## Ni2CuGa intermetallic (P4/mmm)
AM05 results
D(E) averaged from about 0.2 eV below to about 0.2 eV above EF: 0.296 states/eV per atom

## lanthanum copper tin sulfide (LaCuSnS3) (P21/m), -1% biaxial strain in the (001) plane
vdW-DF-cx results
calculated minimum direct band gap: 1.565 eV

## Ca2Nb2O7 (C2/m)
r2SCAN+D3(BJ) results
average electronic part of the relative permittivity: 3.382
long-wavelength index of refraction (isotropic average): 1.839
measured: Ca2Nb2O7 (phase not stated): refractive index = 1.97 (single crystal, least principal value)

## zinc-blende mercury selenide (F-43m)
HSE06 results
atomic volume: 30 A^3/atom
measured: volume = 28.15 Å³/atom (diffraction)

## GaAl2P3 (Immm)
rSCAN results
remark: doubtful: it includes the strain energy of another functional's geometry
enthalpy of formation: -0.3 eV/atom

## CsSrH2F (P4/mmm), +2% biaxial strain in the (001) plane
PBEsol results
remark: without LO-TO splitting
maximum zone-center phonon frequency (no LO-TO splitting): 968 1/cm

## NbPtAg4 (F-43m)
PBEsol results
atomic volume: 17 A^3/atom

## magnesium zinc tin arsenide (MgZnSn2As4) (I-4), +1% biaxial strain in the (100) plane
LDA results
strain energy: 1.189 meV atom⁻¹
⟨σ∥⟩ (tension positive): 0.716 GPa

## InGaSSe (Cm), -2.25% biaxial strain in the (001) plane, other dimensions held
rev-vdW-DF2 results
calculated band gap: 1.0 eV

## CdZn3Te2S2 (Amm2)
r2SCAN results
average nearest-neighbor distance around Te (CN = 4): 2.656 Å

## titanium tungsten phosphide (TiWP) (Pmmn)
HSE06 results
calculated band gap: 0.0 eV

## Z-phase TaCrN (P4/nmm)
HSE12s results
calculated band gap: 0.0 eV

## ZrPd3 intermetallic (I4/mmm)
r2SCAN results
in-plane ρλ product: 15.88 10⁻¹⁶ Ω m²
ρ0 × λ (∥ c): 16.80 10⁻¹⁶ Ω m²

## Pb5Ge4Si3 (P3m1)
r2SCAN results
mass per unit volume: 6.817 g/cm³
mean nearest-neighbor separation: 2.628 Å
cell length a: 4.037 Å
c lattice constant: 24.34 Å
avg. NN distance at the Pb site (4 neighbors): 2.994 Å

## CsKNa2Te2 (P4mm), -1.2% biaxial strain in the (110) plane
mBEEF results
strain energy: 1.315 meV atom⁻¹
⟨σ∥⟩ (tension positive): -0.292 GPa

## titanium silicide (Ti3Si4) (I4/mmm), on the lattice of W3Si4
HSE06 results
D(E) averaged from about 0.2 eV below to about 0.2 eV above EF: 0.509 states/eV per atom